First-principles data

* Rb2Si10O21 (P-1): r²SCAN+rVV10 volume 14.6 Å³/atom
* GeS (Pmc21): DD-r²SCANH with spin-orbit coupling calculated band gap 1.15 eV; vs measured: GeS (Pnma): band gap = 1.8 eV (300 K)
* α-Sr2CrO4: r²SCAN+U volume 13.1 Å³/atom; vs measured: Sr2CrO4 (Pna21): volume = 14.80 Å³/atom (diffraction)
* PtSiS (Pca21): G0W0 with spin-orbit coupling calculated band gap 1.84 eV